Calculated properties

Q: What does DFT-PBE give for Al2CuAg (P2/m)?
A: The average volume per atom is 15.4 Å³ per atom.

Task: estimate the PET-OMat-S (machine-learned potential) result for ordered Zr0.5Ti0.5 (Pm-3m) (pressure: 5 GPa).
Answer: average volume per atom 19.0 Å³ per atom

Task: estimate the PBE+D3(BJ) result for GaAuSSe (Cm).
Answer: average volume per atom 21.4 Å³ per atom

Task: estimate the rigid-ion Morse (force field) result for TiSiO4 (P2) (under biaxial strain of -1.5% in the (100) plane).
Answer: average volume per atom 15.1 Å³ per atom

Q: What does GFN1-xTB (tight binding) give for CuPt-ordered InP0.5As0.5 (+0.5% [0001] uniaxial strain)?
A: The average volume per atom is 27.3 Å³ per atom.

Q: What does rigid-ion Morse (force field) give for ordered Mg0.125Zn0.875O (Pm) (-0.5% [001] uniaxial strain)?
A: The average volume per atom is 11.7 Å³ per atom.

Task: estimate the DFT-PBEsol result for Nb2MoCN2 (P-6m2).
Answer: average volume per atom 10.6 Å³ per atom

Q: What does DFT-PBEsol give for Pd (+1% [111] uniaxial strain)?
A: The average volume per atom is 14.6 Å³ per atom.
Experiment gives unstrained Pd (Fm-3m) a volume of 14.75 Å³/atom (diffraction).